Computed values

Crystal	Space group	System	Theory	Remark	Result	experiment
MgHF	Pmn2₁, #31	-	DFT (PBEsol)	-	volume 11 Å³/atom	-
LiO	Fm-3m	-	DFT-LDA	-	volume 8 Å³/atom	LiO (P63/mmc): volume 8.47 Å³/atom (diffraction)
Mg₃Y₄Co₂	P2/m, #10	-0.75% [100] uniaxial strain	SevenNet-0 (machine-learned potential)	-	volume 24 Å³/atom	-
Fe₄Sn₅Si₃	C2, #5	-	MACE-MPA-0 (machine-learned potential)	-	volume 19 Å³/atom	-
Ru₇Ga₃	C2/m, #12	-	hybrid DFT (HSE06)	-	volume 14 Å³/atom	-
C12H32N2S9	C2	-	optB88-vdW	-	energy of formation -0.2 eV/atom	-
Mn₂CoGe	P4/mmm, #123	-	rVV10	-	orbital moment of the most magnetic element 0.017 μB	-
La2Zr2O7	P21	-	DFT (PBEsol)	-	static permittivity 30	La2Zr2O7 (Fd-3m): static permittivity 25 (ceramic)
Eu2H3F	P-3m1	-	DFT (PBEsol)	without LO-TO splitting	top optical phonon 1164 cm-1	-
ScHfAl₄	F4̄3m, #216	-	DFT (PBEsol)	-	volume 17 Å³/atom	-
PtNi₃Si₂	P6̄m2, #187	pressure: 3 GPa	HSE12	-	density of states within about 0.2 eV of the Fermi level 0.283 states/eV per atom	-
Co₂PtNi₃	P3m1, #156	-	MACE-MPA-0 (machine-learned potential)	-	energy of formation 0.0 eV/atom	-